DFT results

According to HSE06 + SOC, holes in Ba2AgBi [Fm-3m] has a Seebeck coefficient at 300 K (doping 1e+18 per cm³) of 388 μV/K, a Seebeck coefficient at 300 K (doping 1e+19 per cm³) of 280 μV/K, a Seebeck coefficient at 300 K (doping 1e+20 per cm³) of 107 μV/K and a Seebeck coefficient at 300 K (doping 1e+21 per cm³) of 45 μV/K.
According to r2SCAN + SOC, Bi₂Ni₄Zr₃Sb₂ [I4̄2m, No. 121] (remark: The undoped crystal's own electrons and holes change the coefficient by 10 μV/K or more up to 10¹⁸ per cm³ at 600 K and up to 10¹⁹ at 900 K, and the second set's often at heavier doping and lower temperature too. Those values, of which some even have their sign reversed, hang on the gap, and on giving electrons and holes the same relaxation time. HSE06 gives these bands a gap of 0.59 eV) has a undoped Seebeck coefficient (300 K) of 116 μV/K, a undoped Seebeck coefficient (600 K) of -6 μV/K and a undoped Seebeck coefficient (900 K) of -83 μV/K.
As measured, NbN (hexagonal epsilon-NbN, P63/mmc) has a Debye temperature of 738 K (ceramic, 300 K, from elastic constants, ultrasonic interferometry). At the r2SCAN level, WC-type NbN [P-6m2] shows a highest phonon frequency of 623 cm-1, a mean phonon frequency of 402 cm-1, a Debye temperature of the mean phonon frequency of 772 K, a widest phonon gap of 74 cm-1, a zero point energy of 74.8 meV/atom and an isochoric specific heat at 298 K of 0.340 J/(g K).
At the HSE06 level, monoclinic WCdSr₂O₆ shows an electronic permittivity of 4.10, a refractive index of 2.02, a birefringence of 0.015, a reflectance below the gap of 0.115 and an electronic polarisability of 16.6 Å³ per formula unit.
At the r2SCAN level, NaLi₃N₄H₈ [I4̄, No. 82] shows a powder d of 0.17 pm/V, a largest d with pump and harmonic polarised alike of 0.23 pm/V and a Miller ratio of 0.052 pm/V.
At the r2SCAN level, ZrHfO₄ [P4̄m2, No. 115] shows a rms displacement along one axis (O, 0 K) of 5.5 pm, a rms displacement along one axis (O, 300 K) of 8.2 pm, a rms displacement along one axis (Zr, 0 K) of 3.3 pm, a rms displacement along one axis (Zr, 300 K) of 6.5 pm, a rms displacement along one axis (Hf, 0 K) of 2.9 pm and a rms displacement along one axis (Hf, 300 K) of 6.6 pm.
According to r2SCAN, La₂NTeF [I4̄m2, No. 119] has a highest mode slope of 4.3 cm-1/GPa, a highest mode Gruneisen parameter of 0.67, a least Gruneisen parameter of modes from 50 cm-1 of 0.67 and a bulk modulus of 67 GPa.
At the HSE06 + SOC level, hole transport in Ga₃Cs [I4̄m2, No. 119] shows a Seebeck coefficient at 900 K (doping 1e+18 per cm³) of 70 μV/K, a Seebeck coefficient at 900 K (doping 1e+19 per cm³) of 200 μV/K, a Seebeck coefficient at 900 K (doping 1e+20 per cm³) of 274 μV/K and a Seebeck coefficient at 900 K (doping 1e+21 per cm³) of 99 μV/K.
At the r2SCAN+U level, hexagonal InFeO₃ (at 300 kelvin) shows a frequency below which heat is carried (50%) of 75 cm-1 and a frequency below which heat is carried (90%) of 219 cm-1.
According to r2SCAN+U and HSE06, ZnMnO₅As [Pnma, No. 62] has a static dielectric constant of 10.2.
At the r2SCAN level, LaInS3 [Pnma] (at 600 K) shows a lattice thermal conductivity of 1.0 W/(m K), an isotopically pure lattice thermal conductivity of 1.0 W/(m K), a lattice thermal conductivity in 100 nm grains of 0.91 W/(m K), a lattice thermal diffusivity of 0.55 mm²/s, an isochoric heat capacity of 1.83 MJ/(m³ K) and a heat capacity weighted anharmonic linewidth percent of frequency of 7.2.
According to r2SCAN, AlPtZr [P6̄2m, No. 189] has a superconducting temperature at other mu star (0.10) of 2.3 K and a superconducting temperature at other mu star (0.16) of 0.85 K.
At the r2SCAN+U level, InMnO₃ [P6₃cm, No. 185] shows a mean on site force constant (Mn) of 287 N/m, a mean on site force constant (In) of 233 N/m and a mean on site force constant (O) of 197 N/m.
At the r2SCAN level, CdMgSe₂ [P3m1, No. 156] shows a band gap's slope at 300 K of -0.59 meV/K, a band gap's zero point shift of -96 meV, a band gap's shift at 300 K of -228 meV, a band gap's change from 0 to 300 K of -132 meV and a mean electronic permittivity of 5.20.
At the r2SCAN+rVV10 level, 3R-InSe (at 600 kelvin) shows a cubic forces at classical thermal displacements percent of harmonic of 27, a four phonon percent of heat carrying phonons scattering of 24 and a tunnelling percent of conductivity of 2.
Measurements on AlMg3CaNa3F14 (R-3m) find a volume of 11.84 Å³/atom (diffraction). According to r2SCAN, fluornatrocoulsellite (AlMg₃CaNa₃F₁₄) has a volume of 11.8 Å³/atom.